{"formula": "orthorhombic YbAu3(021) surface", "sg": "Pmmn", "xc": "r²SCAN+rVV10", "γ_surf [J m⁻²]": 1.16}
{"formula": "monoclinic FeTaTe3", "sg": "P2_1/m", "experimental value": "FeTaTe3 (P21): volume 25.28 Å³/atom (diffraction)", "xc": "r²SCAN+rVV10", "mean atomic volume [Å³/atom]": 26.8}
{"formula": "tetragonal Zr2GaSb3", "sg": "P-4m2", "xc": "PBEsol", "bulk modulus [GPa]": 102}
{"formula": "orthorhombic La3InTe2", "sg": "Immm", "xc": "r²SCAN+rVV10", "mean atomic volume [Å³/atom]": 34.4}